DFT results

La3Pd3Zn8 (Immm); PBEsol; density ρ: 8.08 g cm⁻³; E_hull (compound itself excluded from the hull): 31 meV/atom; electronic density of states at the Fermi level N(EF): 0.59 per eV per atom
rock-salt VC (Fm-3m), (100) surface; r²SCAN; specific surface energy: 1.34 J m⁻²; vs measured: VC (Fm-3m): mean surface energy = 1.35 J/m²
MgPd2Au (Fm-3m), neutral Pd vacancy, Pd-rich; r²SCAN; energy of formation: 0.75 eV
YRh5 (P6/mmm); r²SCAN; ΔEf: -0.32 eV per atom
dilithium cuprate(011) surface (Immm); r²SCAN (remark: on (011), next to Cu and O); r²SCAN co-adsorption energy of adjacent H2 fragments: 0.61 eV
danburite (CaSi2B2O8), Li_i defect; r²SCAN, against HSE06's band edges; donor depth below Ec: 1.51 eV; acceptor level above the VBM: 6.17 eV; min(ET − EV, EC − ET) for the deepest defect level: 1.51 eV
ThFe2Ge2 (I4/mmm); r²SCAN; maximum local magnetic moment: 2.61 μ_B; saturation magnetisation μ_0M_s: 0.00 T; magnitude of the spin polarization at the Fermi level: 0.00 %; ferromagnetic stabilization energy relative to the lowest competing magnetic order: -11 meV per magnetic atom
Sr2ZnO3 (C2/c); an estimate of Ce³⁺'s light (PBEsol ΔSCF and a learned potential's force constants); estimated Ce³⁺ Stokes shift: 0.53 eV; estimated FWHM of each of the two Ce³⁺ emission bands at 300 K: 294 meV